| crystal | space group | system | functional | remark | result | lab value |
|---|---|---|---|---|---|---|
| HfTi$_{6}$N$_{7}$ | P$\bar{1}$ | neutral missing Ti atom (site 2 of 3), calculated in a cell of 28 atoms | DFT-PBE | - | D(E) averaged from about 0.4 eV below to about 0.4 eV above E$_{F}$ 0.350 states/eV per atom | - |
| Sc$_{3}$V$_{3}$Tl$_{2}$C$_{2}$ | P$\bar{4}$m2 | - | DFT (LDA) | doubtful: it includes the strain energy of another functional's geometry | formation enthalpy -0.30 eV atom⁻¹ | - |
| WSiC2 | P3m1 | (11-20) surface, 9.3 Å film | DFT-PBEsol | - | D(E) averaged from about 0.2 eV below to about 0.2 eV above E$_{F}$ 0.345 states/eV per atom | - |
| In$_{3}$GaSe$_{2}$S$_{2}$ | P3m1 | substitutional Al impurity at the Ga site, -3% biaxial strain in the (0001) plane, 1/4 doping | PBE+D3(BJ) | - | substitution energy -0.22 eV | - |
| B2 CoAl | Pm-3m | Ru substituting for Co, 12.5% Ru | DFT-PBE | - | cell parameter a 2.876 Å; average nearest-neighbor distance at the 8-coordinate dopant site 2.508 Å; change in cell volume per atom 2.553 % | - |
| rutile-type molybdenum dioxide | - | - | DFT-r2SCAN | doubtful: it includes the strain energy of another functional's geometry | formation enthalpy -2.06 eV atom⁻¹ | formation enthalpy -1.879 eV/atom (tetragonal, TiO2 type, 298 K) |
| CdMn3Te4 | P-3m1 | (10-10) surface, 11.0 Å film | DFT-r2SCAN | not the ground state; doubtful: it includes the strain energy of another functional's geometry | γ$_{surf}$ 0.44 J/m² | - |
| Mg4SnSiGe2O12 | P1 | - | SevenNet-l3i5 (machine-learned potential) | - | formation enthalpy -2.08 eV atom⁻¹ | - |
| diamond cubic silicon | Fd$\bar{3}$m | - | DFT-PBE | - | cell volume per atom 20.4 Å³ per atom | volume 20.02 Å³/atom (diffraction) |
| Si$_{3}$C$_{2}$Ge | C222$_{1}$ | (110)-oriented surface, 13.6-Å-thick slab | DFT-PBEsol | - | nearest-neighbor distance averaged over all atoms 2.003 Å; separation of the film's two opposite outermost atomic planes 13.36 Å; shortest interatomic distance 1.874 Å | - |
| NiCuAl$_{2}$ | P4/mmm | (110)-oriented surface, 6.2-Å-thick slab | DFT (LDA) | - | work function 4.71 eV | - |
| W$_{3}$Mo$_{4}$ | C2/m | (110)-oriented surface, 4.3-Å-thick slab | optB88-vdW | - | D(E) averaged from about 0.2 eV below to about 0.2 eV above E$_{F}$ 1.095 states/eV per atom | - |
| Ti$_{2}$SiO$_{6}$ | C2 | - | DFT-PBEsol | - | highest Γ-point phonon frequency of the simulation cell 1049 cm-1; energy of mixing ΔE$_{mix}$ (reference states: SiO$_{2}$ and TiO$_{2}$, both in space group P3221) 4.522 meV atom⁻¹ | - |
| Bi3SbSeTe5 | Cm | sheet, 2 layers | DFT (LDA) | doubtful | electron affinity χ 4.95 eV | - |
| Pt2Bi3Sb | R-3 | (0001) surface, 7.9 Å film | DFT-PBEsol | - | D(E) averaged from about 0.2 eV below to about 0.2 eV above E$_{F}$ 0.488 states/eV per atom | - |
| TiIrO$_{4}$ | - | slab model of the (100) surface, approximately 10 Å in thickness, {110}-oriented in the parent tetragonal frame, selenium in place of the outermost oxygen | DFT-PBE | - | D(E) averaged from about 0.2 eV below to about 0.2 eV above E$_{F}$ 0.604 states/eV per atom | - |
| HgZn$_{2}$Se$_{3}$ | Imm2 | - | Stillinger-Weber (force field) | - | lowest zone-center optical phonon frequency (negative if imaginary) 67.52 cm-1 | - |
| CaHfNi$_{2}$C$_{2}$ | P$\bar{4}$m2 | neutral antisite Ni on the C sublattice, 24-atom supercell, elemental reference states | DFT-r2SCAN | - | E$_{form}$ 3.17 eV | - |
| Cu$_{3}$TaSe$_{3}$S | R3m | - | DFT-r2SCAN | - | formation enthalpy -0.64 eV atom⁻¹ | - |
| gamma-gallium selenide | - | - | rSCAN | - | theoretical lowest direct band-gap energy E$_{dir}$ 1.439 eV | band gap 2.1 eV (Photoluminescence) |
| TiHfCN | R3m | (11$\bar{2}$0)-oriented surface, 7.8-Å-thick slab | r2SCAN+SOC | - | D(E) averaged from about 0.2 eV below to about 0.2 eV above E$_{F}$ 0.266 states/eV per atom | - |
| Al$_{3}$InGa$_{2}$P$_{2}$Sb$_{4}$ | C2 | - | PET-MAD-S 1.6 (machine-learned potential) | - | longitudinal wave velocity of the polycrystalline aggregate 4.666 km/s; polycrystalline transverse sound velocity 2.643 km/s; elastic-constant Debye temperature T$_{D}$ 292.1 K | - |
| WMoN$_{2}$ | Pnnm | (100)-oriented surface, 4.9-Å-thick slab | DFT (LDA) | - | nearest-neighbor distance averaged over all atoms 2.065 Å; separation of the film's two opposite outermost atomic planes 3.635 Å; shortest interatomic distance 2.055 Å | - |
| Ag$_{2}$CuSn | P2$_{1}$/m | (010)-oriented surface, 4.5-Å-thick slab | DFT-PBEsol | doubtful: the k-mesh, or the interpolation on it, may be too coarse | D(E) averaged from about 0.2 eV below to about 0.2 eV above E$_{F}$ 0.446 states/eV per atom | - |